Ag3 Te4 V1 in P-43m; HSE06 hybrid DFT; calculated smallest direct gap: 1.476 eV
In4Ga3AlP8 in P-4m2; HSE06 hybrid DFT; calculated smallest direct gap: 1.948 eV
orthorhombic Cu<sub>3</sub>AsS<sub>4</sub>, +0.5% biaxial strain in the (100) plane; HSE12s; calculated smallest direct gap: 1.667 eV; energy relative to the unstrained cell: 0.376 meV/atom; mean in-plane stress, positive in tension: 0.640 GPa; vs measured: unstrained Cu3AsS4 (Pmn21): smallest direct gap 1.44 eV (optical and photocurrent spectra)
Ga1 N1 in P4<sub>2</sub>/mnm; HSE06 hybrid DFT; calculated smallest direct gap: 3.231 eV; vs measured: Ga1 N1 (wurtzite, P63mc): band gap 3.4 eV (at Γ)
O1 Zn1, -2.4% biaxial strain in the (10-10) plane; TASK; calculated smallest direct gap: 2.108 eV; vs measured: unstrained O1 Zn1 (wurtzite, P63mc): band gap 3.35 eV (300 K, direct)
Al2In2PAsSb2 in Fmm2; HSE06 hybrid DFT; calculated smallest direct gap: 0.870 eV
Mo1 N2 Zn1 in P6<sub>3</sub>/mmc, +0.75% biaxial strain in the (10-10) plane; HSE12s; calculated smallest direct gap: 2.325 eV
Hf1 O4 Sr2 in Pbam, +3% biaxial strain in the (001) plane, other dimensions held; HSE06 hybrid DFT; calculated smallest direct gap: 4.928 eV; energy relative to the unstrained cell: 21.58 meV/atom; mean in-plane stress, positive in tension: 7.178 GPa
scheelite-type ScVO4 in I41/a, +2% biaxial strain in the (110) plane; DD-RSH-CAM; calculated smallest direct gap: 4.888 eV; vs measured: unstrained ScVO4 (I41/amd): optical gap 3.49 eV (77 K, lowest band of the luminescence excitation spectrum)
β-TaNO in P21/c; HISS; calculated smallest direct gap: 3.965 eV; vs measured: smallest direct gap 2.67 eV (powder, optical)
SrAl2S4 in I422; GW (G0W0@r²SCAN); calculated smallest direct gap: 5.802 eV
3R-Lu<sub>2</sub>CCl<sub>2</sub>, at 1.5 GPa; N12-SX; calculated smallest direct gap: 1.578 eV
Br1 Cl2 K1 in R-3m, +1.5% shear strain between [1-100] and [0001]; PBEsol0; calculated smallest direct gap: 4.844 eV; energy relative to the unstrained cell: 0.011 meV/atom; shear stress: 0.006 GPa
ordered Hf<sub>0.5</sub>Zr<sub>0.5</sub>O<sub>2</sub> in Pc; TASK; calculated smallest direct gap: 5.165 eV
Mg4SeTe3 in R3m; r2SCAN meta-GGA; calculated smallest direct gap: 2.594 eV
ordered GaAs<sub>0.4</sub>Sb<sub>0.6</sub> in Imm2; HSE06 hybrid DFT; calculated smallest direct gap: 0.619 eV
MgAl2Te4 in I-4; DD-RSH-CAM; calculated smallest direct gap: 3.260 eV
ordered ZnS<sub>0.4</sub>Se<sub>0.6</sub> in I-4m2; HSE06 hybrid DFT; calculated smallest direct gap: 2.721 eV; vs measured: ZnS0.4Se0.6 (alloy, F-43m): band gap 2.83 eV (film, optical transmittance)
As1 S1 Si1 in P-1; LDA (VWN); calculated smallest direct gap: 1.718 eV
Ga1 Ge2 In2 Sc1 Se6 in C2; HSE06 hybrid DFT (remark: doubtful); calculated smallest direct gap: 0.980 eV
ordered Sn<sub>0.4</sub>Si<sub>0.6</sub> in Cm; HSE06 hybrid DFT; calculated smallest direct gap: 0.452 eV
Ag1 Ba2 Sb1 in Fm-3m, on the lattice of Ca2AgSb; HSE06 hybrid DFT; calculated smallest direct gap: 0.538 eV
In2 N4 Sc1 Y1 in R-3m, at 5 GPa; MVS; calculated smallest direct gap: 2.936 eV
Cu2 Ge1 Mg1 S2 Te2 in Fmm2; optB88-vdW; calculated smallest direct gap: 0.218 eV